Calculated properties

With DFT-r2SCAN, we obtain for calcium thioaluminate [I422] a calculated band gap of 4.00 eV. Experimentally, CaAl2S4 (Fddd) has an optical gap of 4.83 eV (at 13 K, by optical absorption, on a single crystal). With r2SCAN+rVV10, we obtain for CsIr4GaAl2Ge [P4/nmm] an energy of formation of -0.63 eV/atom. Calculations on Sr7HgSc16Se32 [Cm] with HSEsol yield a calculated band gap of 1.65 eV. With DFT-r2SCAN, we obtain for the (101) surface of bismuthinite (Bi2S3) [Pnma] a surface energy of 0.22 J/m2. With DFT-HSE06, we obtain for HfSnN2 [R-3m] a calculated least direct gap of 1.14 eV and a calculated band gap with spin-orbit coupling of 0.08 eV. With DFT-r2SCAN, we obtain for BaSc8As4Se6 [P2/m] a net moment of 0.00 μB/atom. Calculations on IrCu3 [Pnma] with DFT-r2SCAN yield a net moment of 0.00 μB/atom. Calculations on InGaBr3 [Pc] with r2SCANh yield a net moment of 0.00 μB/atom.